{"compound": "NbTaZrPtS8", "space_group": "P2/m, #10", "method": "DFT (PBEsol)", "density of states within about 0.4 eV of the Fermi level [states/eV per atom]": 0.425}
{"compound": "Cu2Ga2HfSnO8", "space_group": "Imm2", "method": "WC", "density of states within about 0.4 eV of the Fermi level [states/eV per atom]": 0.301, "spin polarisation near the Fermi level [%]": -36.89, "largest spin moment on one atom [μB]": 0.177}
{"compound": "manganese(III) oxide", "space_group": "Cmcm, #63", "experimental value": "Mn2O3 (Pbca): ordered moment = 3.5 μB (for Mn, 2 K, neutron powder diffraction)", "method": "DFT (PBE)", "density of states within about 0.4 eV of the Fermi level [states/eV per atom]": 0.452, "spin polarisation near the Fermi level [%]": 38.86, "largest spin moment on one atom [μB]": 3.790}
{"compound": "Pu2C3-type lanthanum sesquicarbide", "system": "+1.6% equibiaxial strain in (001), other strain components zero", "method": "DFT (r2SCAN)", "density of states within about 0.4 eV of the Fermi level [states/eV per atom]": 0.619}
{"compound": "Fe6CoNi5", "space_group": "P4/mmm", "system": "+2% biaxial strain in the (001) plane", "method": "DFT (PBEsol)", "remark": "doubtful: the average over energy may be far from the value at the Fermi level itself, and can even change the other way", "density of states within about 0.4 eV of the Fermi level [states/eV per atom]": 0.887}
{"compound": "Pt2VSi3", "space_group": "Pmc2_1, #26", "system": "+2% (001) biaxial strain", "method": "DFT-LDA", "density of states within about 0.4 eV of the Fermi level [states/eV per atom]": 0.345, "energy relative to the unstrained cell [meV/atom]": 12.02, "mean in-plane stress, positive in tension [GPa]": 6.838}
{"compound": "SnSTe", "space_group": "P3m1, #156", "system": "at 4 GPa", "method": "vdW-DF-cx", "density of states within about 0.4 eV of the Fermi level [states/eV per atom]": 0.405}
{"compound": "Ge2BiGaTe5", "space_group": "P3m1, #156", "system": "P3m1 ordering, 10% unlike pairs", "method": "optB86b-vdW", "density of states within about 0.4 eV of the Fermi level [states/eV per atom]": 0.344}
{"compound": "IrCuBaAs2", "space_group": "I-4m2, #119", "method": "DFT-LDA", "density of states within about 0.4 eV of the Fermi level [states/eV per atom]": 0.639}
{"compound": "SnNb3S6Se2", "space_group": "Pm, #6", "method": "PBE+D3(BJ)", "density of states within about 0.4 eV of the Fermi level [states/eV per atom]": 0.516}
{"compound": "CoGa3", "space_group": "P42/mnm", "system": "+2% uniaxial strain along [100], other dimensions held", "method": "DFT (PBE)", "density of states within about 0.4 eV of the Fermi level [states/eV per atom]": 0.408, "energy relative to the unstrained cell [meV/atom]": 3.721, "uniaxial stress, positive in tension [GPa]": 3.698}
{"compound": "TiNb2HfO8", "space_group": "Cmm2, #35", "system": "+3% (010) biaxial strain", "method": "DFT (PBEsol)", "remark": "doubtful: the average over energy may be far from the value at the Fermi level itself, and can even change the other way", "density of states within about 0.4 eV of the Fermi level [states/eV per atom]": 0.483}
{"compound": "NaCl-type cadmium selenide", "system": "relaxed from the rocksalt structure", "method": "PBE+D4", "remark": "doubtful", "density of states within about 0.4 eV of the Fermi level [states/eV per atom]": 0.169}
{"compound": "Nb2NiS5", "space_group": "Cmcm, #63", "system": "-1.5% (010) biaxial strain", "method": "DFT-LDA", "density of states within about 0.4 eV of the Fermi level [states/eV per atom]": 0.295}
{"compound": "K3W4S12", "space_group": "Im-3m", "system": "at 8 GPa", "method": "DFT (PBEsol)", "density of states within about 0.4 eV of the Fermi level [states/eV per atom]": 0.399}
{"compound": "CuAgSr4O8", "space_group": "C2/m, #12", "system": "-4.5% (001) biaxial strain", "method": "vdW-DF-C09", "remark": "doubtful", "density of states within about 0.4 eV of the Fermi level [states/eV per atom]": 0.323}
{"compound": "Ti3NbO8", "space_group": "C2/m, #12", "method": "revPBE", "remark": "doubtful", "density of states within about 0.4 eV of the Fermi level [states/eV per atom]": 0.363}
{"compound": "Al2RhRu", "space_group": "P2/m, #10", "system": "P4/mmm atomic arrangement", "method": "DFT (r2SCAN)", "remark": "doubtful", "density of states within about 0.4 eV of the Fermi level [states/eV per atom]": 0.358}
{"compound": "GaB5N5P", "space_group": "P3m1, #156", "method": "rVV10", "density of states within about 0.4 eV of the Fermi level [states/eV per atom]": 0.142}
{"compound": "Al10NbW", "space_group": "P312, #149", "system": "-3% strain along [0001], no Poisson relaxation", "method": "DFT (r2SCAN)", "remark": "doubtful", "density of states within about 0.4 eV of the Fermi level [states/eV per atom]": 0.268}
{"compound": "fluorite-type bismuth dioxide", "method": "DFT-LDA", "density of states within about 0.4 eV of the Fermi level [states/eV per atom]": 0.568}
{"compound": "orthorhombic PdS2", "space_group": "Pbca", "method": "optB88-vdW", "remark": "doubtful", "density of states within about 0.4 eV of the Fermi level [states/eV per atom]": 0.172}
{"compound": "Ba3ZrTi2Se9", "space_group": "P4mm", "system": "+2.4% biaxial strain in the (100) plane", "method": "DFT (r2SCAN)", "density of states within about 0.4 eV of the Fermi level [states/eV per atom]": 0.164}
{"compound": "Sn3Cu6Ag6Sb", "space_group": "Pmm2, #25", "system": "-4.5% (001) biaxial strain", "method": "DFT-LDA", "remark": "doubtful", "density of states within about 0.4 eV of the Fermi level [states/eV per atom]": 0.248}
{"compound": "RhCo", "space_group": "P3m1", "system": "P3m1 order with 12% unlike pairs", "method": "DFT (PBEsol)", "remark": "doubtful", "density of states within about 0.4 eV of the Fermi level [states/eV per atom]": 1.274, "energy relative to the P63/mmc order [meV/atom]": -0.880}
{"compound": "Re2PbO6", "space_group": "R-3m, #166", "system": "[0001] axis strained uniaxially by +2.4%", "method": "DFT (PBEsol)", "remark": "doubtful", "density of states within about 0.4 eV of the Fermi level [states/eV per atom]": 0.412}
{"compound": "Pb2CGe", "space_group": "P3m1, #156", "system": "at 4 GPa", "method": "rev-vdW-DF2", "density of states within about 0.4 eV of the Fermi level [states/eV per atom]": 0.370}
{"compound": "C14 Laves phase Fe2Ti", "space_group": "P6_3/mmc, #194", "system": "-2% (11-20) biaxial strain", "experimental value": "Fe2Ti (P63/mmc): ordered moment = 1.4 μB (for Fe, the largest, on the 6h site, at 4 K)", "method": "DFT (PBEsol)", "density of states within about 0.4 eV of the Fermi level [states/eV per atom]": 1.281, "spin polarisation near the Fermi level [%]": -10.43, "largest spin moment on one atom [μB]": 0.970, "mean in-plane stress, positive in tension [GPa]": -7.640}
{"compound": "HfTiNbN3", "space_group": "P-3m1", "method": "TPSS", "density of states within about 0.4 eV of the Fermi level [states/eV per atom]": 0.395}
{"compound": "Sn4S7Te", "space_group": "P3m1, #156", "system": "+3% equibiaxial strain in (0001), other strain components zero", "method": "PBE+D3(BJ)", "density of states within about 0.4 eV of the Fermi level [states/eV per atom]": 0.147, "energy relative to the unstrained cell [meV/atom]": 17.38, "mean in-plane stress, positive in tension [GPa]": 3.790}
{"compound": "RuTiO4", "space_group": "P-42_1m, #113", "system": "-1% (100) biaxial strain", "method": "DFT (r2SCAN)", "density of states within about 0.4 eV of the Fermi level [states/eV per atom]": 0.475, "energy relative to the unstrained cell [meV/atom]": 1.543, "mean in-plane stress, positive in tension [GPa]": -2.216}
{"compound": "Pt4GeSi3", "space_group": "Pmc2_1, #26", "method": "rSCAN", "density of states within about 0.4 eV of the Fermi level [states/eV per atom]": 0.230}